Calculated properties

When V₃Pd₂₂In₇ (Fmmm, no. 69) is calculated with DFT (r2SCAN), the average volume per atom is 15.8 Å^3/atom.

We ran DFT (r2SCAN) on TiMoN₂ (R-3m, no. 166) and found that its average volume per atom is 9.7 Å^3/atom.

We ran DFT (r2SCAN) on NiIrO₄ (Cmmm, no. 65) and found that its average volume per atom is 10.2 Å^3/atom.

We ran r²SCAN+rVV10 on AlPO₄ (R-3, no. 148) and found that its average volume per atom is 14.5 Å^3/atom. When AlPO4 (P3121) is measured, the volume is 12.86 Å³/atom (diffraction).

We ran DFT (r2SCAN) on Rh₂In₃Te (Fmm2, no. 42) and found that its average volume per atom is 20.1 Å^3/atom.

When CuRe₈Te₈Se₈Cl₃₁ (P1, no. 1) is calculated with HSE06+D3, the average volume per atom is 26.0 Å^3/atom.

When ThUPt2 (Pmmn) is calculated with DFT (r2SCAN), the average volume per atom is 23.9 Å^3/atom.

When Mn₄Ir₇Ge₆ (Im-3m, no. 229) is calculated with DFT (r2SCAN), the average volume per atom is 15.3 Å^3/atom.

We ran DFT (r2SCAN) on Sr2Mg7As6 (P-31m) and found that its average volume per atom is 23.9 Å^3/atom.

When CaMn₂O₄ (Fdd2, no. 43) is calculated with r²SCAN+U, the average volume per atom is 11.9 Å^3/atom. Experimentally, CaMn2O4 (Pbcm) has a volume of 10.64 Å³/atom (2 K, diffraction).

We ran DFT (r2SCAN) on Ti₃AlN (Cmcm, no. 63) and found that its average volume per atom is 13.8 Å^3/atom.

When CaCd(O₂)₂ (P2₁/c, no. 14) is calculated with DFT (r2SCAN), the average volume per atom is 12.8 Å^3/atom.

When Cs₄Na₃CaSbTe₃ (C2/m, no. 12) is calculated with r²SCAN+rVV10, the average volume per atom is 40.4 Å^3/atom.

We ran DFT (r2SCAN) on NaSc₈TaW₃C₉F₆ (Cm, no. 8) and found that its average volume per atom is 12.6 Å^3/atom.

When NiHf₇O₁₆ (C2/c, no. 15) is calculated with DFT (r2SCAN), the average volume per atom is 11.7 Å^3/atom.

When MgSeO₄ (Cmcm, no. 63) is calculated with DFT (r2SCAN), the average volume per atom is 12.1 Å^3/atom.

When Sr₄Ti₄CN₇ (P-42m, no. 111) is calculated with DFT (r2SCAN), the average volume per atom is 14.7 Å^3/atom.

We ran DFT (r2SCAN) on Cu₃In₂Sn (P6/mmm, no. 191) and found that its average volume per atom is 18.5 Å^3/atom.

When ScZr₃C₃ (C2/m, no. 12) is calculated with r²SCAN+rVV10, the average volume per atom is 14.9 Å^3/atom.

When LaNi₂Sb₂ (P4/nmm, no. 129) is calculated with DFT (r2SCAN), the average volume per atom is 20.2 Å^3/atom.

We ran DFT (r2SCAN) on Zn4Ga2TaSbN8 (Pm) and found that its average volume per atom is 12.4 Å^3/atom.

When Zr₄Tl₂C₃ (R-3m, no. 166) is calculated with DFT (r2SCAN), the average volume per atom is 16.9 Å^3/atom.

When PbLa₃Sb₄Se₄S₈ (Pm, no. 6) is calculated with r²SCAN+rVV10, the average volume per atom is 24.9 Å^3/atom.

When Sr₂₉Sm₂O₃₂ (I4/mmm, no. 139) is calculated with DFT (r2SCAN), the average volume per atom is 17.3 Å^3/atom.

When Pb2O3 (P-31m) is calculated with DFT (r2SCAN), the average volume per atom is 25.5 Å^3/atom. Experimentally, Pb2O3 (P21/c) has a volume of 15.28 Å³/atom (diffraction).

We ran DFT (r2SCAN) on Y₂Be₁₇ (R-3m, no. 166) and found that its average volume per atom is 10.2 Å^3/atom.

We ran r²SCAN+rVV10 on ZnTeO3 (Pnma) and found that its average volume per atom is 12.0 Å^3/atom. As measured, ZnTeO3 (Pbca) has a volume of 14.46 Å³/atom (diffraction).

We ran DFT (r2SCAN) on BiIr₂O₆ (P-31m, no. 162) and found that its average volume per atom is 12.8 Å^3/atom.

We ran r²SCAN+rVV10 on NaLi₂Ti₈Ga₇Al₂ (Cmcm, no. 63) and found that its average volume per atom is 16.7 Å^3/atom.

When Rb₂CaHgF₆ (P2₁/m, no. 11) is calculated with DFT (r2SCAN), the average volume per atom is 17.9 Å^3/atom.

When Cu₂InS₃ (Cc, no. 9) is calculated with DFT (r2SCAN), the average volume per atom is 19.8 Å^3/atom.

When Ta₂O₅ (C2, no. 5) is calculated with r²SCAN+rVV10, the average volume per atom is 10.9 Å^3/atom. In the lab, Ta2O5 (Pmmm) shows a volume of 12.73 Å³/atom (diffraction).